Task: estimate the HSE06@PBE result for orthorhombic HfSi2O6 (C222).
Answer: computed band gap 6.70 eV

Task: estimate the LDA result for tetragonal PbSi2C3 (I-4m2).
Answer: V/N 12.1 Å³/atom

Q: What does PET-OMat-S (machine-learned potential) give for TiN ((001)-plane biaxial strain: -0.75%)?
A: The lowest zone-center optical phonon frequency (negative if imaginary) is 475.4 cm-1.

Q: What does MACE-MPA-0 (machine-learned potential) give for tetragonal Hf2VRh (P4/mmm) (ordered P4/mmm structure with 67% unlike-atom pairs)?
A: The V/N is 17.6 Å³/atom.

Q: What does r²SCAN give for h-MgO (P63/mmc) (at 16 GPa) (remark: without LO-TO splitting)?
A: The top zone-centre optical mode is 626 cm-1.
As measured, MgO (rocksalt, Fm-3m) at ambient pressure has a highest zone-centre phonon of 396 cm⁻¹ (single crystal, 300 K, infrared spectroscopic ellipsometry).

Task: estimate the GGA-PBE result for Zn2InAl3O8 (Cm) (-1.5% biaxial strain in the (010) plane).
Answer: longest center-to-vertex distance in the Al coordination polyhedron 2.049 Å and (010) out-of-plane strain 1.502 %

Q: What does GGA-PBE give for monoclinic PbGe3Si2N8 (C2)?
A: The computed band gap is 1.34 eV.

Q: What does PW91 give for orthorhombic TiFeO3 (Cmcm)?
A: The net magnetization is 0.80 μ_B/atom.

Task: estimate the GGA-PBE result for cubic TiS2 (Fd-3m) ((001)-plane biaxial strain: +1.5%).
Answer: computed band gap 0.00 eV
Experiment gives TiS2 (P-3m1) a band gap of 0.3 eV (give or take 0.1, an indirect gap, at an unstated temperature, by angle-resolved photoemission, on a nearly stoichiometric sample).

Q: What does GGA-PBE give for rhombohedral Li2NbBiO6 (R3)?
A: The hole effective mass (harmonic mean over directions) is 2.041 m₀.

Q: What does MACE-MPA-0 (machine-learned potential) give for tetragonal Li2PbSn (P4/mmm) (+3% [110] uniaxial strain)?
A: The lowest zone-center optical phonon frequency (negative if imaginary) is -28.57 cm-1.

Q: What does vdW-DF-cx give for 3C-SiC (F-43m) (-1% [001] uniaxial strain)?
A: The lowest zone-center optical phonon frequency (negative if imaginary) is 803.0 cm-1.